First-principles data

Al4Mo2Hf in I4/mmm by r2SCAN, from the Fermi surface -> mean plasma energy ħω_p 3.29 eV
GaCo6Mn5 in Cmmm by r2SCAN, from the Fermi surface -> mean plasma energy ħω_p 2.84 eV
Al5Rh3 in Cmmm by r2SCAN, from the Fermi surface -> mean plasma energy ħω_p 4.66 eV
Ir2MnSi in I4/mmm by r2SCAN, from the Fermi surface -> mean plasma energy ħω_p 3.44 eV
Rh2HfGd in P4/mmm by r2SCAN, from the Fermi surface -> mean plasma energy ħω_p 4.90 eV
IrGdGe in Pnma by r2SCAN, from the Fermi surface -> mean plasma energy ħω_p 2.29 eV
Rh7Nb in Fm-3m by r2SCAN, from the Fermi surface -> mean plasma energy ħω_p 6.53 eV
Mo2W3Nb2 in R-3m by r2SCAN, from the Fermi surface -> mean plasma energy ħω_p 6.51 eV
Al3FeLu2 in R-3m by r2SCAN, from the Fermi surface -> mean plasma energy ħω_p 4.34 eV
RhTi2 in I4/mmm by r2SCAN, from the Fermi surface -> mean plasma energy ħω_p 3.98 eV
ThCoGa in P-62m by r2SCAN, from the Fermi surface -> mean plasma energy ħω_p 3.01 eV
Al3GaU2 in R-3m by r2SCAN, from the Fermi surface -> mean plasma energy ħω_p 2.34 eV
Rh12Ca2Si7 in P-6 by r2SCAN, from the Fermi surface -> mean plasma energy ħω_p 1.96 eV
Al3FeTa2 in P63/mmc by r2SCAN, from the Fermi surface -> mean plasma energy ħω_p 2.60 eV
Mo13Nb3 in Pm-3m by r2SCAN, from the Fermi surface -> mean plasma energy ħω_p 6.79 eV
GaIr3Pu2 in R-3m by r2SCAN, from the Fermi surface -> mean plasma energy ħω_p 3.09 eV
face-centered cubic cobalt by r2SCAN, from the Fermi surface -> mean plasma energy ħω_p 7.99 eV [observed: Co (P63/mmc): plasma energy = 3.97 eV (Drude fit by eye to infrared optical constants)]
Co4Fe5 in I4/mmm by r2SCAN, from the Fermi surface -> mean plasma energy ħω_p 6.70 eV
Ni25Si9 in P-3 by r2SCAN, from the Fermi surface -> mean plasma energy ħω_p 2.32 eV
GaCo4Fe3 in P4/mmm by r2SCAN, from the Fermi surface -> mean plasma energy ħω_p 5.66 eV
Er2Rh12Ge7 in P-6 by r2SCAN, from the Fermi surface -> mean plasma energy ħω_p 2.10 eV
Al5Cu7Mg in Imm2 by r2SCAN, from the Fermi surface -> mean plasma energy ħω_p 4.08 eV
Co2Ni7 in P-31m by r2SCAN, from the Fermi surface -> mean plasma energy ħω_p 6.32 eV
AlZnHf in Imma by r2SCAN, from the Fermi surface -> mean plasma energy ħω_p 3.20 eV
Co2CeSi2 in I4/mmm by r2SCAN, from the Fermi surface -> mean plasma energy ħω_p 3.41 eV
HfCoAl2 in Cmcm by r2SCAN, from the Fermi surface -> mean plasma energy ħω_p 3.91 eV
Mo2V2C3 in C2/m by r2SCAN, from the Fermi surface -> mean plasma energy ħω_p 4.22 eV